When inverse Heusler AlCoMn2 (+1.6% equibiaxial strain in (001)) is calculated with MACE-MPA-0 (machine-learned potential) (remark: without LO-TO splitting), the highest zone-center phonon frequency is 271 cm-1.

When gamma-InSe (space group R3m) is calculated with r²SCAN+D3(BJ) (remark: without LO-TO splitting), the highest zone-center phonon frequency is 228 cm-1. In the lab, it shows a highest zone-centre phonon of 227 cm⁻¹ (gamma (layered), Raman).

When hexagonal-diamond germanium (space group P6_3/mmc) (-0.8% equibiaxial strain in (10-10)) is calculated with Tersoff (force field) (remark: without LO-TO splitting), the highest zone-center phonon frequency is 337 cm-1. Measurements on unstrained Ge (4-layer polytype, P63/mmc) find a highest zone-centre phonon of 299 cm⁻¹ (powder, Raman).

When wurtzite aluminium antimonide (+1.5% equibiaxial strain in (0001)) is calculated with PBEsol (remark: without LO-TO splitting), the highest zone-center phonon frequency is 314 cm-1. Measurements on unstrained AlSb (F-43m) find a highest zone-centre phonon of 319 cm⁻¹ (infrared reststrahlen reflectivity).

When dolomite-type CaB2SnO6 (P = 3 GPa) is calculated with PBEsol (remark: without LO-TO splitting), the highest zone-center phonon frequency is 1237 cm-1.

When NiPdCo2 (space group P2_1/m) is calculated with MACE-MPA-0 (machine-learned potential) (remark: without LO-TO splitting), the highest zone-center phonon frequency is 262 cm-1.

When a nanosheet of stannic sulfide (SnS2) (in-plane ε_xx = ε_yy = +1.5%) is calculated with PET-MAD-S 1.6 (machine-learned potential) (remark: without LO-TO splitting), the highest zone-center phonon frequency is 358 cm-1.

We ran PET-MAD-S 1.6 (machine-learned potential) on CaF2-type nickel disilicide (remark: without LO-TO splitting) and found that its highest zone-center phonon frequency is 329 cm-1.

We ran PBE on W3Re (space group P2/m) (remark: without LO-TO splitting) and found that its highest zone-center phonon frequency is 209 cm-1.

When a nanosheet of Hf3S5Te is calculated with PBE (remark: without LO-TO splitting), the highest zone-center phonon frequency is 308 cm-1.

We ran PBE on fluorite-type Al2Cu (space group Fm-3m) (at 5 GPa) (remark: without LO-TO splitting) and found that its highest zone-center phonon frequency is 304 cm-1.

When BaAl2TiO6 (space group I-42m) is calculated with MACE-MPA-0+D3(BJ) (machine-learned potential) (remark: without LO-TO splitting), the highest zone-center phonon frequency is 746 cm-1.

We ran PBEsol on LiScSTe (space group Pmm2) (-3% biaxial strain in the (001) plane, other dimensions held) (remark: without LO-TO splitting) and found that its highest zone-center phonon frequency is 455 cm-1.

We ran PET-MAD-S 1.6 (machine-learned potential) on WGeSi (space group I4mm) (remark: without LO-TO splitting) and found that its highest zone-center phonon frequency is 361 cm-1.

When Sc4GeO8 (space group C2/m) is calculated with MACE-MPA-0 (machine-learned potential) (remark: without LO-TO splitting), the highest zone-center phonon frequency is 666 cm-1.

When Hf4Si3Ge (space group P2/m) is calculated with PBEsol (remark: without LO-TO splitting), the highest zone-center phonon frequency is 352 cm-1.

We ran PET-MAD-S 1.6 (machine-learned potential) on Mo2AlCuS8 (space group P2) (remark: without LO-TO splitting) and found that its highest zone-center phonon frequency is 440 cm-1.

We ran PBE on ZnHgSeTe (space group R3m) (remark: without LO-TO splitting) and found that its highest zone-center phonon frequency is 193 cm-1.

We ran SevenNet-l3i5 (machine-learned potential) on a sheet of SnSeTe (remark: without LO-TO splitting) and found that its highest zone-center phonon frequency is 188 cm-1.

When alpha-strontium disilicide is calculated with PBEsol (remark: without LO-TO splitting), the highest zone-center phonon frequency is 420 cm-1.

When Hg3CdMg2O6 (space group P3m1) is calculated with PET-OMat-S (machine-learned potential) (remark: without LO-TO splitting), the highest zone-center phonon frequency is 448 cm-1.

When a nanosheet of ZrSSe is calculated with PBEsol (remark: without LO-TO splitting), the highest zone-center phonon frequency is 320 cm-1.

We ran r²SCAN+rVV10 on half-Heusler CoTiAs (space group F-43m) (P = 2.5 GPa) (remark: without LO-TO splitting) and found that its highest zone-center phonon frequency is 303 cm-1.

When In2CuLiSe4 (space group I-4) is calculated with LDA (remark: without LO-TO splitting), the highest zone-center phonon frequency is 404 cm-1.

We ran SevenNet-0 (machine-learned potential) on RuCo2Ni2Si10 (space group R-3m) (remark: without LO-TO splitting) and found that its highest zone-center phonon frequency is 376 cm-1.

We ran PBEsol on anhydrous beryllium sulfate (BeSO4) (space group I-4) (uniaxially strained by -3% along [110]) (remark: without LO-TO splitting) and found that its highest zone-center phonon frequency is 1096 cm-1.

We ran PBEsol on famatinite AlGa3As4 (uniaxially strained by +3% along [100], zero transverse strain) (remark: without LO-TO splitting) and found that its highest zone-center phonon frequency is 339 cm-1.

We ran PBE on HgCdSSe (space group P3m1) (remark: without LO-TO splitting) and found that its highest zone-center phonon frequency is 232 cm-1.

We ran PBEsol on NaSnN (space group P63mc) (-1% uniaxial strain along [0001]) (remark: without LO-TO splitting) and found that its highest zone-center phonon frequency is 522 cm-1.

We ran PBEsol on GaAlN2 (space group R-3m) (+2% biaxial strain in the (0001) plane, other dimensions held) (remark: without LO-TO splitting) and found that its highest zone-center phonon frequency is 649 cm-1.

When zinc-blende SiGe ((001) in-plane biaxial strain of +1.5%, no out-of-plane cell relaxation) is calculated with SevenNet-0 (machine-learned potential) (remark: without LO-TO splitting), the highest zone-center phonon frequency is 326 cm-1. In experiments on Si0.5Ge0.5 (diamond-type random alloy, Fd-3m), the highest zone-centre phonon is 490 cm⁻¹ (film, 300 K, Raman scattering).

We ran EAM (force field) on Fe2Co3PtNi6 (space group Pm) (remark: without LO-TO splitting) and found that its highest zone-center phonon frequency is 311 cm-1.